When trigonal ZrTi$_{2}$Pt$_{3}$Si$_{3}$ (P3m1, trigonal) ((0001) biaxial strain, ε = -1%) is calculated with HSE06, the computed lowest direct band-gap energy E$_{dir}$ is 2.255 eV, the hole conductivity effective mass (directional harmonic mean) is 0.606 mₑ, the strain energy is 3.884 meV atom⁻¹ and the direction-averaged in-plane stress σ$_{ip}$ (positive for tension) is -3.458 GPa. When CaPb3Ge2O8 (C2) is calculated with HSE06, the computed lowest direct band-gap energy E$_{dir}$ is 4.105 eV and the hole conductivity effective mass (directional harmonic mean) is 1.490 mₑ. We ran HSEsol on rhombohedral Ga$_{7}$As$_{3}$Sb$_{4}$ (R3, rhombohedral) and found that its computed lowest direct band-gap energy E$_{dir}$ is 0.823 eV. When wolframite InTaO$_{4}$ (P2/c, monoclinic) is calculated with HSE06@PBE, the computed lowest direct band-gap energy E$_{dir}$ is 5.625 eV. We ran r²SCAN on orthorhombic InAlPAs (Pmn2$_{1}$, orthorhombic) (constrained to the InGaPAs lattice) and found that its computed lowest direct band-gap energy E$_{dir}$ is 1.760 eV. When cubic Rb$_{3}$CoH$_{6}$ (Fm-3m, cubic) (+2.4% biaxial strain in (111), no Poisson relaxation) is calculated with B1WC, the computed lowest direct band-gap energy E$_{dir}$ is 3.780 eV and the median energy of optical transitions is 8.551 eV. We ran HSE12s on trigonal Cd$_{2}$Al$_{2}$Te$_{5}$ (P-3m1, trigonal) and found that its computed lowest direct band-gap energy E$_{dir}$ is 0.843 eV. We ran PBEsol on rhombohedral Rb$_{2}$KCu$_{3}$Sb$_{2}$ (R-3m, rhombohedral) and found that its computed lowest direct band-gap energy E$_{dir}$ is 1.226 eV. We ran TASK on orthorhombic HfSn$_{2}$SiO$_{8}$ (Immm, orthorhombic) and found that its computed lowest direct band-gap energy E$_{dir}$ is 3.944 eV. We ran HSE06+D3 on rhombohedral ZnAs$_{2}$Te (R3m, rhombohedral) (+1% biaxial strain in (0001), no Poisson relaxation) and found that its computed lowest direct band-gap energy E$_{dir}$ is 1.105 eV, its hole conductivity effective mass (directional harmonic mean) is 0.267 mₑ, its strain energy is 1.910 meV atom⁻¹ and its direction-averaged in-plane stress σ$_{ip}$ (positive for tension) is 1.305 GPa. When monoclinic C$_{6}$Cl$_{6}$ (P2$_{1}$/c, monoclinic) ((100) biaxial strain, ε = +1%) is calculated with HSE06+D3, the computed lowest direct band-gap energy E$_{dir}$ is 4.654 eV, the strain energy is -0.217 meV atom⁻¹ and the direction-averaged in-plane stress σ$_{ip}$ (positive for tension) is 0.096 GPa. We ran HSE06 on orthorhombic Pb$_{4}$S$_{3}$Se (Amm2, orthorhombic) and found that its computed lowest direct band-gap energy E$_{dir}$ is 1.586 eV. We ran MS1 on tetragonal PbGeP$_{2}$ (I-42d, tetragonal) (remark: doubtful: the gap is so narrow that the bands may be crossed or inverted) and found that its computed lowest direct band-gap energy E$_{dir}$ is 0.291 eV. We ran HSE06 on rhombohedral SrPdBr$_{6}$ (R-3, rhombohedral) and found that its computed lowest direct band-gap energy E$_{dir}$ is 1.936 eV, its Voigt–Reuss–Hill shear modulus is 8.25 GPa, its Young's modulus E in the Hill approximation is 21.73 GPa, its single-crystal elastic constant C11 is 29.30 GPa, its single-crystal elastic constant C12 is 11.11 GPa and its single-crystal elastic constant C13 is 15.59 GPa. When alpha-PbO2-type GeO$_{2}$ ((010) biaxial strain, ε = -3%) is calculated with HSE06, the computed lowest direct band-gap energy E$_{dir}$ is 4.515 eV, the strain energy is 27.40 meV atom⁻¹ and the direction-averaged in-plane stress σ$_{ip}$ (positive for tension) is -15.99 GPa. When unstrained GeO2 (rutile, P42/mnm) is measured, the optical gap is 5.35 eV (direct-allowed transition). We ran HISS on triclinic C$_{12}$H$_{4}$N$_{2}$Te$_{2}$ (P-1, triclinic) and found that its computed lowest direct band-gap energy E$_{dir}$ is 1.256 eV. We ran B1WC on orthorhombic InB$_{3}$N$_{4}$ (Amm2, orthorhombic) ((010) biaxial strain, ε = -0.75%) and found that its computed lowest direct band-gap energy E$_{dir}$ is 1.963 eV. We ran GW (G0W0@r2SCAN) on monoclinic ScSb$_{3}$Se$_{4}$Te$_{2}$ (Cm, monoclinic) (uniaxial [010] strain of -1%) and found that its computed lowest direct band-gap energy E$_{dir}$ is 1.226 eV. When Pb3SSeTe (Imm2) is calculated with PBEsol, the computed lowest direct band-gap energy E$_{dir}$ is 0.153 eV. We ran HSE06+D3 on trigonal In$_{7}$GaTe$_{3}$Se$_{5}$ (P3m1, trigonal) ((0001) biaxial strain, ε = +1.5%) and found that its computed lowest direct band-gap energy E$_{dir}$ is 0.497 eV, its strain energy is 3.181 meV atom⁻¹ and its direction-averaged in-plane stress σ$_{ip}$ (positive for tension) is 1.106 GPa. When tetragonal K$_{2}$ZnGeSe$_{4}$ (P4/nbm, tetragonal) is calculated with AK13, the computed lowest direct band-gap energy E$_{dir}$ is 2.439 eV. We ran PBEsol+D3 on triclinic C$_{6}$H$_{28}$N$_{6}$S$_{6}$Ge$_{2}$ (P-1, triclinic) and found that its computed lowest direct band-gap energy E$_{dir}$ is 2.598 eV. When rhombohedral Pb$_{7}$Se$_{6}$Te (R3m, rhombohedral) is calculated with HSE06, the computed lowest direct band-gap energy E$_{dir}$ is 1.694 eV. We ran r2SCANh on Cu2ZnGeSe4 (Pmn21) (-1.6% biaxial strain in the (100) plane) and found that its computed lowest direct band-gap energy E$_{dir}$ is 0.884 eV. Experimentally, unstrained Cu2ZnGeSe4 (I-4) has a band gap of 1.38 eV (powder, diffuse reflectance). We ran HSE06 on triclinic LaNa$_{2}$BiS$_{4}$ (P-1, triclinic) (uniaxial [001] strain of -3%) and found that its computed lowest direct band-gap energy E$_{dir}$ is 3.425 eV. When rhombohedral Mg$_{2}$Cu$_{3}$SbO$_{6}$ (R-3c, rhombohedral) ((10-10) biaxial strain, ε = -0.8%) is calculated with N12-SX, the computed lowest direct band-gap energy E$_{dir}$ is 2.592 eV. We ran HSE06 on Fr3KBr4 (Cmmm) (+3% uniaxial strain along [010], other dimensions held) and found that its computed lowest direct band-gap energy E$_{dir}$ is 4.905 eV, its strain energy is 2.809 meV atom⁻¹ and its uniaxial stress (+ tensile, − compressive) is 0.604 GPa. We ran CAM-B3LYP on Pd3ZnO6 (Cmmm) (remark: doubtful) and found that its computed lowest direct band-gap energy E$_{dir}$ is 4.034 eV and its median energy of optical transitions is 7.054 eV. We ran LDA+U on W2N3I3 (Pm) (on the lattice of U2N3I3) (remark: doubtful: the gap is so narrow that the bands may be crossed or inverted) and found that its computed lowest direct band-gap energy E$_{dir}$ is 0.535 eV. We ran evGW0@r2SCAN on weberite-type La$_{3}$NbO$_{7}$ (Pnma, orthorhombic) ((100) biaxial strain, ε = -2.4%) and found that its computed lowest direct band-gap energy E$_{dir}$ is 4.916 eV. When trigonal MgCdS$_{2}$ (P3m1, trigonal) (+2% biaxial strain in (10-10), no Poisson relaxation) is calculated with B3PW91, the computed lowest direct band-gap energy E$_{dir}$ is 3.179 eV. When Pb2Cd2S3Te (Amm2) is calculated with HSE06, the computed lowest direct band-gap energy E$_{dir}$ is 1.698 eV.